Within DFT-PBE, a Zn5S3Se2(11-20) slab in R3m, No. 160 (t_film = 5.9 Å) is found to have an ionization potential of 5.98 eV.
a MgSiO3(001) slab in C2/m, No. 12 (t_film = 11.1 Å) was studied in DFT-PBE, where its ionization potential equals 6.08 eV.
A sheet of PtP2SnSe6 in C2 (2 layers) was studied in rev-vdW-DF2, where its ionization potential equals 5.55 eV.
Within DFT-PBEsol, a film with its surfaces parallel to the (11-20) planes of MgZn4S5 (~8 Å thick, indexed on the ordered crystal's axes) is found to have an ionization potential of 6.18 eV.
Within WC, a sheet of Mo3SeS5 (remark: doubtful) is found to have an ionization potential of 6.00 eV.
Within DFT (LDA), a 2D sheet of 3R-WS2 (N = 2 layers) (remark: doubtful) is found to have an ionization potential of 5.44 eV. Experimentally, WS2 (R3m) has an ionisation energy of 5.74 eV (film, 1 layer).
Within rVV10, a 2D sheet of 2H-WTe2 (N = 4 layers) is found to have an ionization potential of 4.76 eV.
A 2D sheet of Al2TeSe in R3m, No. 160 (N = 2 layers) was studied in r2SCAN+rVV10 (remark: doubtful), where its ionization potential equals 5.34 eV.
Within HSE06@PBE, the (001) surface of α-cristobalite SiO2 in P41212 (12.4 Å film) is found to have an ionization potential of 9.50 eV. In the lab, SiO2 (amorphous) shows an ionisation energy of 9.4 eV.
Within r2SCAN+D3(BJ), a 2D sheet of 2H-WSSe in P63mc, No. 186 (N = 2 layers) (remark: doubtful) is found to have an ionization potential of 4.48 eV.
Within DFT (LDA), a wurtzite InAs(11-20) slab in P63mc, No. 186 (t_film = 8.7 Å) is found to have an ionization potential of 5.31 eV. When InAs (F-43m) is measured, the ionisation energy is 5.42 eV.
Within DFT-PBE, a tetragonal SrMoO4(001) slab (t_film = 6.1 Å) is found to have an ionization potential of 7.09 eV.
Within DFT-PBE, the (11-20) surface of AlBAs2 in R3m (12.8 Å film) is found to have an ionization potential of 4.68 eV.
Within DFT (r2SCAN), an In5P2AsSb2(11-20) slab in R3m, No. 160 (t_film = 8.7 Å) is found to have an ionization potential of 5.07 eV.
Within DFT-PBEsol, a cubic GaN(110) slab (t_film = 6.4 Å) is found to have an ionization potential of 5.85 eV. In the lab, GaN (P63mc) shows an ionisation energy of 7.5 eV (p-type; sum of electron affinity and band gap).
Within HSE06@PBE, the (11-20) surface of InAl3P4 in P3m1 (9.9 Å film) is found to have an ionization potential of 5.95 eV.
Within DFT (r2SCAN), a TaPO(010) slab in P21/c, No. 14 (t_film = 5.7 Å) is found to have an ionization potential of 4.96 eV.
Within DFT (r2SCAN), the (110) surface of zinc-blende GaP in F-43m (9.6 Å film) is found to have an ionization potential of 5.56 eV. In the lab, the (110) surface of GaP (F-43m) shows an ionisation energy of 6.01 eV ((110) face).
Within HSE06@PBE, a Lu2Si2O7(110) slab in C2/m, No. 12 (t_film = 10.6 Å) is found to have an ionization potential of 8.04 eV.
The (001) surface of Ir2SbAsS2 in P21 (17.7 Å film) was studied in DFT-PBE, where its ionization potential equals 4.95 eV.
Within DFT (r2SCAN), the (100) surface of MgZn4O5 in C2/m (13.0 Å film) is found to have an ionization potential of 4.85 eV.
A 2D sheet of 1T-SnSe2 in P-3m1, No. 164 (N = 5 layers) was studied in PBE0@PBE, where its ionization potential equals 6.64 eV.
a B1 PbTe(001) slab (t_film = 9.7 Å) was studied in WC, where its ionization potential equals 4.52 eV. In experiments on PbTe (Fm-3m), the ionisation energy is 5 eV (photoemission threshold).
a thortveitite-type In2Ge2O7(110) slab (t_film = 15.7 Å) was studied in DFT (LDA), where its ionization potential equals 7.71 eV.